Q: What does DD-r²SCANH give for open-framework Si (Si24) in Cmcm (+1% biaxial strain in the (010) plane, other dimensions held)?
A: The calculated bandgap is 1.1 eV.
In experiments on unstrained Si (Cmcm), the band gap is 1.29 eV (powder, optical absorption edge).

Task: estimate the r2SCAN result for TiO2-II in Pbcn (remark: without LO-TO splitting).
Answer: ω_max(Γ) 823 cm-1
Measurements on TiO2 (rutile, P42/mnm) find a highest zone-centre phonon of 826 cm⁻¹ (Raman-active B2g mode).

Task: estimate the r2SCAN result for Rh5Au in P4/mmm (on the lattice of Pt5Au).
Answer: minimum optical phonon frequency ω_min at the Γ point (imaginary modes negative) 55.71 cm-1

Q: What does r2SCAN give for GaAsO4 in I-4?
A: The directional harmonic mean hole mass ⟨1/mh*⟩⁻¹ is 3.524 mₑ.

Task: estimate the LDA result for tetragonal Sr3Ga2Se6 in I4/mmm.
Answer: DOS within ~0.4 eV of EF 0.223 states/eV per atom

Task: estimate the PBEsol result for trigonal CaLaAg2As2 in P-3m1 (remark: without LO-TO splitting).
Answer: ω_max(Γ) 202 cm-1

Task: estimate the r2SCAN result for tetragonal NaCoO2 in P4/nmm (remark: not the ground state).
Answer: largest single-site spin moment (m_max) 2.830 μ_B

Task: estimate the PBEsol result for Li6AsSb in P-6m2.
Answer: elastic stiffness c13 2.11 GPa, elastic stiffness c33 85.38 GPa, elastic stiffness c44 18.40 GPa, VRH Poisson's ratio 0.176, aggregate compressional wave velocity VP 4.926 km/s and polycrystalline transverse sound velocity 3.088 km/s